Simulation summary

1. K2CaCdSb2 [P-4m2, no. 115]: GGA-PBEsol (remark: doubtful) directionally averaged hole effective mass (harmonic mean) 0.311 m₀
2. AuGaTe2 [I-42d, no. 122]: HSE calculated Eg (direct) 0.269 eV
3. LaYV2O8 [I-4m2]: HSE polycrystalline transverse sound velocity 3.141 km/s, θD^el 433.8 K
4. Hg2Zn3Se4Te [R3m, no. 160], +1% (0001) biaxial strain: r²SCAN (remark: without LO-TO splitting) highest Γ-point phonon frequency 227 cm-1
5. InB2AlN4 [I-4, no. 82]: HSE ΔHf -0.6 eV atom⁻¹
6. In4BiSb3S12 [Pm, no. 6]: HSE calculated energy gap 2.1 eV
7. MgPt3S8 [R-3m, no. 166]: HSE06+D3(BJ) (remark: without LO-TO splitting) highest Γ-point phonon frequency 375 cm-1
8. scheelite-type YVO4, +2% strain along the [001] axis, no transverse cell relaxation: LDA calculated energy gap 2.7 eV [measured: unstrained YVO4 (I41/amd): band gap = 3.78 eV (optical absorption)]
9. CaOF [C2/m, no. 12]: r²SCAN lattice parameter along the a axis 6.399 Å, lattice parameter b 3.929 Å, lattice parameter c 6.290 Å, density 3.183 g/cm^3, mean distance to the closest neighbouring atom 2.054 Å, conventional unit-cell parameter β 97.88 °
10. antifluorite Mg2C, +3% (001) biaxial strain: vdW-DF3-opt1 volume per atom 14 Å^3/atom
11. TiZr2Al [I4/mmm, no. 139]: r²SCAN density 5.421 g/cm^3, mean distance to the closest neighbouring atom 2.993 Å, lattice parameter along the a axis 4.232 Å, lattice parameter c 8.801 Å, average nearest-neighbor distance at the 12-coordinate Ti site 3.033 Å
12. Ga7P3As3Sb [R3m, no. 160], +2.4% axial strain in the [0001] direction: r²SCAN minimum optical phonon frequency ω_min at the Γ point (imaginary modes negative) 36.02 cm-1
13. CsRbO2Cl [Cm, no. 8]: HSEsol+SOC electronic DOS in a window of about ±0.2 eV centered on the Fermi energy 0.848 states/eV per atom
14. HfZr3Ag2 [P4mm]: r²SCAN ΔHf -0.1 eV atom⁻¹
15. Ti6Al3C2N [Cm, no. 8], +2.4% (010) biaxial strain: HSE (remark: without LO-TO splitting) highest Γ-point phonon frequency 704 cm-1
16. BSiPN4 [R3, no. 146], +1.5% (10-10) biaxial strain: HSE calculated energy gap 5.5 eV
17. ZrMoN2 [P-6m2]: GGA-PBEsol volume per atom 11 Å^3/atom
18. Ba3B2Hf3O12 [P-62m, no. 189]: SevenNet-0 (machine-learned potential) volume per atom 15 Å^3/atom
19. MoWS2Se2 [Cm]: rVV10 highest phonon frequency at q = 0 for the cell used in the calculation 404.7 cm-1, MoSSe–WSSe mixing energy (Cm endmembers as reference) -2.479 meV per atom
20. TaTiMo2 [C2/m, no. 12]: HSE volume per atom 16 Å^3/atom
21. AgCuCdGeS4 [I-4, no. 82]: r²SCAN directionally averaged hole effective mass (harmonic mean) 0.372 m₀
22. SrCa2F6 [P-31m]: r²SCAN minimum optical phonon frequency ω_min at the Γ point (imaginary modes negative) 63.79 cm-1, orientationally averaged electronic relative permittivity εr,∞ 2.021, directionally averaged long-wavelength refractive index 1.421, birefringence Δn (ne − no) -0.035
23. ScInN2 [Pmma, no. 51]: vdW-DF-cx (remark: doubtful: it includes the strain energy of another functional's geometry) ΔHf -1.1 eV atom⁻¹
24. Sn2TiSe6 [R-3, no. 148]: HSE06+D3(BJ) ΔHf -0.6 eV atom⁻¹